Computed values

According to r²SCAN+D3(BJ), CuC₅N₃H₄S (space group P2₁) ((001) in-plane biaxial strain of +1%, no out-of-plane cell relaxation) (remark: doubtful: the k-points may have missed a band edge, or a crossing of bands) has a conduction-band effective mass of 6.44 m_0.
At the PBEsol level, ordered NiSi₀.₂₅Ge₀.₇₅ (space group Pm) (+1% uniaxial strain parallel to [010]) shows a mean atomic volume of 13 Å^3/atom.
At the revPBE+SOC level, ordered AgCl₀.₅I₀.₅ (space group P3m1) shows a conduction-band effective mass of 0.23 m_0.
At the LDA level, ScGaN2 (space group P4/mmm) (on the lattice of ScInN2) shows a B_0 of 118 GPa.
At the PBE level, YAl3O6 (space group C2/m) (-3.6% biaxial strain in the (001) plane) shows a calculated band gap of 4.8 eV.
According to Stillinger-Weber (force field), CdZn3Se4 (space group Pmm2) (+2.4% biaxial strain in the (100) plane) has a mean atomic volume of 25 Å^3/atom.
According to PBE, Ca₂TiMoO₆ (space group P4/mmm) has a heat of formation of -2.7 eV atom⁻¹.
At the PBE level, a 2D sheet of PbSnO₂ (biaxially strained in plane by +1.6%) (remark: doubtful) shows a strain energy E_s of 3.364 meV/atom.
At the PBE level, a 2D sheet of Li₃Ga₂FeS₆ (remark: not the ground state) shows an ionization potential of 6.3 eV.
At the MACE-MPA-0 (machine-learned potential) level, AlN (space group P6̄m2) shows a ΔE relative to the WZ phase of 750.7 meV/atom.
At the PET-OMAD-S (machine-learned potential) level, CdSeO₃ (space group Pnma) ((010) in-plane biaxial strain of +1.6%) shows a mean atomic volume of 14 Å^3/atom. Experiment gives unstrained CdSeO3 (Pnma) a volume of 13.43 Å³/atom (298 K, diffraction).
At the LDA level, WPtS4 (space group P2/m) shows a heat of formation of -0.6 eV atom⁻¹.
According to r2SCAN, VIrSi₂ (space group Pmc2₁) ((001) in-plane biaxial strain of -3%, no out-of-plane cell relaxation) (remark: doubtful) has a strain energy E_s of 42.65 meV/atom.
At the PET-OMAD-S (machine-learned potential) level, ordered Hf₀.₄Zr₀.₆N (space group R3̄m) shows a B_0 of 251 GPa.
According to optB86b-vdW, Cd₂AsCl (space group P3m1) ((0001) in-plane biaxial strain of +2%, no out-of-plane cell relaxation) has a strain energy E_s of 6.064 meV/atom and a half-trace of the in-plane stress tensor (compression negative) of 1.837 GPa.
At the PET-OMat-S (machine-learned potential) level, Hf₂ZrTiO₈ (space group P4̄2m) ((001) in-plane biaxial strain of +1.5%, no out-of-plane cell relaxation) shows a strain energy E_s of 7.652 meV/atom and a half-trace of the in-plane stress tensor (compression negative) of 7.174 GPa.
According to PBEsol, Cu₂CoSnSe₄ (space group Fmm2) (-3% uniaxial strain parallel to [001]) has a maximum distance from Sn to its first-shell neighbors of 2.638 Å and a mean transverse strain ε_trans of 1.188 %.
According to PBE, Ca6N2SbAs (space group Fm-3m) (+1.2% biaxial strain in the (110) plane) has a mass per unit volume of 3.376 g/cm^3, a mean NN distance of 2.619 Å, a minimum first-shell distance around As of 3.395 Å, a maximum distance from As to its first-shell neighbors of 3.452 Å and an out-of-plane strain ε_⊥ for the (110) orientation of -0.479 %.
According to PBEsol+U, MnGeO₄ (space group Cmmm) ((001) in-plane biaxial strain of +2%) has a largest atomic spin magnetic moment of 2.935 μ_B.
At the PET-MAD-S 1.6 (machine-learned potential) level, ordered In₀.₅Ga₀.₅As (space group P3m1) shows a mean atomic volume of 26 Å^3/atom.
According to PET-OMAD-S (machine-learned potential), BeSiN₂ (space group P6̄m2) (remark: doubtful: it includes the strain energy of another functional's geometry) has a heat of formation of -0.2 eV atom⁻¹.
According to LAK, CoCu (space group P6̄m2) has a net magnetic moment μ of 0.9 Bohr magnetons per atom.
According to PBE+D3(BJ), VPtS₂Se₂ (space group C2/m) has a minimum first-shell distance around Pt of 2.390 Å and a maximum distance from Pt to its first-shell neighbors of 2.547 Å.
At the LDA level, Zr2Ni2Ge3Si (space group Pm) (+3.6% shear strain between [100] and [010]) shows a mean NN distance of 2.440 Å, a minimum first-shell distance around Si of 2.300 Å and a maximum distance from Si to its first-shell neighbors of 2.798 Å.
According to PBE, AuHgSn₈ (space group C222) (+1.6% uniaxial strain parallel to [100]) (remark: doubtful) has a DOS near E_F (about ±0.2 eV) of 0.366 states/eV per atom.
At the vdW-DF-C09 level, Fe3Co4PtPd4 (space group Pmm2) (on the lattice of Fe3Co4PtNi4) shows a calculated band gap of 0.0 eV.
According to r2SCAN, ordered Cd₀.₅Hg₀.₅Te (space group P3m1) (-3% uniaxial strain parallel to [112̄0]) has a mean atomic volume of 35 Å^3/atom.
At the HSE06@PBE level, kotoite-type Mg₃B₂O₆ ((010) in-plane biaxial strain of +1.5%) shows a calculated band gap of 7.2 eV.
According to PBEsol, Fe₂Co₃Ni₃ (space group P4mm) ((001) in-plane biaxial strain of +3%, no out-of-plane cell relaxation) has a mean NN distance of 2.489 Å, a minimum first-shell distance around Ni of 2.496 Å and a maximum distance from Ni to its first-shell neighbors of 2.540 Å.
According to GFN1-xTB (tight binding), a 2D sheet of WMo₂S₆ (biaxially strained in plane by +1.2%) has a hole effective mass (harmonic mean over directions) of 1.182 m_0, a strain energy E_s of 3.158 meV/atom and a mean normal membrane stress (tension positive) of 1.349 N/m.
At the PBEsol level, SnGe2 (space group P3m1) shows a DOS near E_F (about ±0.4 eV) of 0.121 states/eV per atom.
At the PBE level, FeB-type TiB ((100) in-plane biaxial strain of +1%) shows a unit cell dimension a of 6.085 Å, a cell parameter along the b axis of 3.082 Å, a unit-cell edge length c of 4.614 Å, a mass per unit volume of 4.504 g/cm^3, a mean NN distance of 2.090 Å and a minimum first-shell distance around Ti of 2.360 Å. Experiment gives TiB (Pnma) a = 6.14, c = 4.57 Å (polycrystal, Debye-Scherrer X-ray powder diffraction, on the paper's own axes). Experiment gives unstrained TiB (Pnma) a density of 4.56 g/cm³.